First-principles data

According to DFT-r2SCAN, BaSn4(PO4)6 (R-3) has a calculated least direct gap of 4.55 eV and a calculated band gap with spin-orbit coupling of 4.55 eV.

At the DFT-HSE06 level, triclinic CrSbO2F6 (P-1) shows a calculated least direct gap of 2.82 eV and a calculated band gap with spin-orbit coupling of 2.81 eV.

According to DFT-HSE06, triclinic Nb3CrSe6 (P1) has a calculated least direct gap of 0.44 eV.

Experiment gives Hg3Se2Br2 (C2/m) a band gap of 2.22 eV (direct). At the DFT-HSE06 level, monoclinic Hg3Se2Br2 (C2/m) shows a calculated least direct gap of 2.44 eV, a calculated band gap with spin-orbit coupling of 2.27 eV and a calculated least direct gap with spin-orbit coupling of 2.39 eV.

At the DFT-HSE06 level, triclinic C8H4O8Pb2 (P-1) shows a calculated least direct gap of 5.05 eV, a calculated band gap with spin-orbit coupling of 4.71 eV and a calculated least direct gap with spin-orbit coupling of 4.77 eV.

According to DFT-HSE06, trigonal RhLiNaCl6 (P-31c) has a calculated least direct gap of 1.11 eV.

According to DFT-HSE06, La5O4(TeO3)2Br3 (C2/m) has a calculated least direct gap of 4.74 eV, a calculated band gap with spin-orbit coupling of 4.65 eV and a calculated least direct gap with spin-orbit coupling of 4.67 eV.

At the DFT-HSE06 level, rhombohedral PaCrHg2O6 (R-3) shows a calculated least direct gap of 2.60 eV and a calculated band gap with spin-orbit coupling of 2.26 eV.

At the DFT-HSE06 level, InTaCl6 (R-3m) shows a calculated least direct gap of 3.12 eV, a calculated band gap with spin-orbit coupling of 3.02 eV and a calculated least direct gap with spin-orbit coupling of 3.07 eV.

At the DFT-HSE06 level, monoclinic Sn2HgBr6 (C2/m) shows a calculated least direct gap of 2.90 eV, a calculated band gap with spin-orbit coupling of 2.62 eV and a calculated least direct gap with spin-orbit coupling of 2.88 eV.

According to r²SCAN+rVV10, rhombohedral Nb6EuCs2Br18 (R-3) has a calculated least direct gap of 0.06 eV.

According to DFT-HSE06, tetragonal ordered Ba0.5Sr0.5CuSF (P4mm) has a calculated least direct gap of 2.90 eV and a calculated band gap with spin-orbit coupling of 2.89 eV.

At the DFT-HSE06 level, monoclinic Cs6HCl2F3 (C2/m) shows a calculated least direct gap of 4.51 eV and a calculated band gap with spin-orbit coupling of 4.46 eV.

At the GW (G0W0 from r²SCAN) level, monoclinic AgB4O6F (C2) shows a calculated least direct gap of 7.00 eV, a quasiparticle weight at valence top of 0.81, a quasiparticle weight at conduction bottom of 0.87, a calculated band gap with spin-orbit coupling of 6.86 eV and a calculated least direct gap with spin-orbit coupling of 6.89 eV.

Experiment gives HgSb4S8 (C2/c) a band gap of 1.68 eV (powder, diffuse reflectance absorption edge). At the DFT-HSE06 level, livingstonite HgSb4S8 shows a calculated least direct gap of 1.85 eV, a calculated band gap with spin-orbit coupling of 1.70 eV and a calculated least direct gap with spin-orbit coupling of 1.81 eV.

At the DFT-HSE06 level, triclinic Mo3MgS4 (P-1) shows a calculated least direct gap of 2.01 eV and a calculated band gap with spin-orbit coupling of 1.89 eV.